Computed values

PBE+D3(BJ) predicts that a neutral As vacancy in cristobalite-type BAsO4 [I-4] (30-atom cell) has a calculated largest energy gap near the Fermi level of 2.204 eV and a calculated ε(lowest unoccupied) − ε(highest occupied) of 0.000 eV.

HSE06@PBE gives Si5P6O25 [R-3] a calculated largest energy gap near the Fermi level of 7.595 eV and a calculated ε(lowest unoccupied) − ε(highest occupied) of 7.595 eV.

HSE06 predicts that a neutral N vacancy (site 8 of 8) in Hf$_2$ZrSi$_3$N$_8$ [P1, No. 1] (28-atom supercell) has a calculated largest energy gap near the Fermi level of 1.293 eV, a calculated ε(lowest unoccupied) − ε(highest occupied) of 0.718 eV, a net μ$_{spin}$ per cell of 1 μ_B and a maximum local spin moment of 0.103 μ_B.

AM05+U predicts that SbFeSe3 [R3] has a calculated largest energy gap near the Fermi level of 0.291 eV and a calculated ε(lowest unoccupied) − ε(highest occupied) of 0.291 eV.

HSE06@PBE predicts that a neutral Be vacancy (site 3 of 3) in MgBe$_3$O$_4$ [Cm, No. 8] (32-atom supercell) has a calculated largest energy gap near the Fermi level of 4.114 eV, a calculated ε(lowest unoccupied) − ε(highest occupied) of 1.458 eV, a net μ$_{spin}$ per cell of 2 μ_B and a maximum local spin moment of 0.342 μ_B.

PBEsol0 gives a neutral Sc-on-Sb antisite in ScGe$_2$SbTe$_5$ [P3m1, No. 156] (36-atom supercell) a calculated largest energy gap near the Fermi level of 1.587 eV and a calculated ε(lowest unoccupied) − ε(highest occupied) of 1.587 eV.

HSE06@PBE gives a neutral S vacancy (site 3 of 3) in arsenious sulfide [C2/m, No. 12] (30-atom supercell) a calculated largest energy gap near the Fermi level of 1.217 eV and a calculated ε(lowest unoccupied) − ε(highest occupied) of 1.217 eV. In the lab, undoped As2S3 (amorphous) shows an optical gap of 2.5 eV (10 K).

r2SCAN predicts that a neutral Al vacancy (site 3 of 3) in GaAl$_5$N$_6$ [R3, No. 146] (48-atom supercell) has a calculated largest energy gap near the Fermi level of 2.790 eV and a calculated ε(lowest unoccupied) − ε(highest occupied) of 0.883 eV.

HSE06 gives P replacing C in 3C-carborundum [F$\bar{4}$3m, No. 216] (1 out of 16) a calculated largest energy gap near the Fermi level of 1.464 eV and a calculated ε(lowest unoccupied) − ε(highest occupied) of 0.000 eV. In the lab, undoped SiC (β (cubic, diamond-type), F-43m) shows a band gap of 2.2 eV.

r2SCAN predicts that a neutral N vacancy (next to 3 Si) in Zr$_3$Si$_3$N$_8$ [R3, No. 146] (28-atom supercell) has a calculated largest energy gap near the Fermi level of 1.245 eV and a calculated ε(lowest unoccupied) − ε(highest occupied) of 0.000 eV.

PBE0@PBE gives zinc monoxide a calculated largest energy gap near the Fermi level of 3.196 eV and a calculated ε(lowest unoccupied) − ε(highest occupied) of 3.196 eV. Experimentally, it has a band gap of 3.3 eV (adamantine, 300 K).

GLLB-SC gives ZrTiO4 [Pnc2] a calculated largest energy gap near the Fermi level of 5.481 eV and a calculated ε(lowest unoccupied) − ε(highest occupied) of 5.481 eV. Experimentally, ZrTiO4 (alloy, Pbcn) has a band gap of 3.65 eV (diffuse reflectance at room temperature).